Task: estimate the SevenNet-l3i5 (machine-learned potential) result for NaLa2C3O9F [P-6m2].
Answer: formation energy -2.39 eV/atom

Task: estimate the r²SCAN+D3(BJ) result for VTiZrS₆ [No. 156].
Answer: formation energy -1.47 eV/atom

Q: What does r²SCAN give for D019 yttrium trialuminide [No. 194]?
A: The formation energy is -0.48 eV/atom.
Measurements on it find a formation enthalpy of -185.6 kJ/mol (Calvet calorimetry).

Task: estimate the GGA-PBEsol result for ordered BaSi₀.₇₅Ge₀.₂₅O₃ [No. 1].
Answer: formation energy -2.87 eV/atom

Q: What does HSE give for ordered Ir₂PdIn₀.₅Ga₂.₅ [No. 139]?
A: The formation energy is -0.57 eV/atom.

Task: estimate the BEEF-vdW result for Cu₃RbS₂ [No. 12].
Answer: formation energy -0.51 eV/atom

Q: What does GGA-PBEsol give for PdBaTe₂O₆ [No. 15]?
A: The formation energy is -1.40 eV/atom.

Q: What does GGA-PBEsol give for K2In2As2O [C2/m]?
A: The formation energy is -0.74 eV/atom.

Q: What does rSCAN give for SnAg₅ [No. 155]?
A: The formation energy is 0.01 eV/atom.

Task: estimate the HSE result for RuNb₂ [No. 139].
Answer: formation energy -0.33 eV/atom

Q: What does PET-OMat-S (machine-learned potential) give for Ti8CuAgZn2 [I4/mmm]?
A: The formation energy is -0.13 eV/atom.

Q: What does r²SCAN give for Al4PAs3 [C2/m]?
A: The formation energy is -0.29 eV/atom.